TiFe14Al (Cmmm)
functional: r²SCAN
density: 7.40 g/cm³
energy above competing phases: 16 meV/atom
cohesive energy: 4.68 eV/atom
states at Fermi level: 0.53 per eV per atom

SrCo2Al9 (P6/mmm, No. 191), (20-21) surface plane, non-spin-polarized
functional: r²SCAN
work function: 4.19 eV

palladium metaarsenate (PdAs2O6) (P-31m, No. 162), (10-10) surface plane
functional: r²SCAN
surface energy: 1.22 J/m2

YGaS3 (Ama2, No. 40)
functional: r2SCAN+rVV10
net moment: 0.00 μB/atom

AgGeSiP3 (Cm, No. 8), (010) surface plane
functional: the study of adsorption in HSE06+D4 (starting from r2SCAN's structures)
remark: at this coverage
adsorption energy of H by HSE06+D4: -0.22 eV

Mg8Hg4Zn4SeS15 (Cm)
functional: r2SCANh
energy of formation: -1.14 eV/atom

thortveitite-type magnesium pyroarsenate
functional: r²SCAN
bulk modulus: 116 GPa

Ag2BiCuSe4 (I-42m, No. 121), (001) surface plane
functional: r2SCAN+rVV10
surface energy: 0.42 J/m2

ThPb (I41/amd, No. 141)
functional: r²SCAN
energy of formation: -0.35 eV/atom

La3BiO2 (I4/mmm, No. 139)
functional: r²SCAN
energy of formation: -2.42 eV/atom

AlB2-type titanium diboride (P6/mmm, No. 191)
functional: r²SCAN
density: 4.52 g/cm³
energy above competing phases: -258 meV/atom
cohesive energy: 6.80 eV/atom
states at Fermi level: 0.12 per eV per atom
measured: density = 4.5 g/cm³ (whisker), cohesive energy = 435 kcal/mol, or 6.29 eV per atom (298 K)

RbCu2Sb2 (I4/mmm, No. 139)
functional: r2SCAN+rVV10
density: 6.41 g/cm³
energy above competing phases: 77 meV/atom
cohesive energy: 3.10 eV/atom
states at Fermi level: 0.30 per eV per atom

Zn15Ge16SbP32 (I-4, No. 82)
functional: r²SCAN
net moment: 0.00 μB/atom

Ni6InTe2 (I4mm, No. 107)
functional: GGA-PBEsol
energy of formation: -0.15 eV/atom

BiAsTe3 (P21/m, No. 11)
functional: HSE
calculated least direct gap: 1.13 eV

Ga6Se7 (P21/m, No. 11), (103) surface plane
functional: r2SCAN+rVV10
surface energy: 0.28 J/m2

RbAl2Ge2 (P-3m1, No. 164)
functional: r²SCAN
density: 3.63 g/cm³
energy above competing phases: 30 meV/atom
cohesive energy: 3.28 eV/atom
states at Fermi level: 0.34 per eV per atom

CaBeS2 (I-42d, No. 122)
functional: HSE
calculated band gap: 3.81 eV

Th6Mn23-type Hf6Co23
functional: r²SCAN
net moment: 1.15 μB/atom
measured: saturation moment per atom = 0.523 μB (Th6Mn23 type)

CaCuSb (Immm, No. 71), non-spin-polarized
functional: r²SCAN
volume: 23.8 Å³/atom
measured: CaCuSb (P63/mmc): volume = 23.29 Å³/atom (diffraction)

Mg4NiRh3 (R-3m, No. 166), (11-23) surface plane, non-spin-polarized
functional: r²SCAN
work function: 3.92 eV

AgAu5 (C2/m, No. 12), (001) surface plane
functional: r²SCAN
surface energy: 0.90 J/m2

SrHgSiS4 (Ama2, No. 40)
functional: HSE
net moment: 0.00 μB/atom

zinc-blende beryllium oxide
functional: r²SCAN
density: 3.04 g/cm³
energy above competing phases: 7 meV/atom
cohesive energy: 6.29 eV/atom
measured: BeO (P63mc): cohesive energy = 6.14 eV per atom (four-coordinate structure); BeO (wurtzite, P63mc): density = 3.03 g/cm³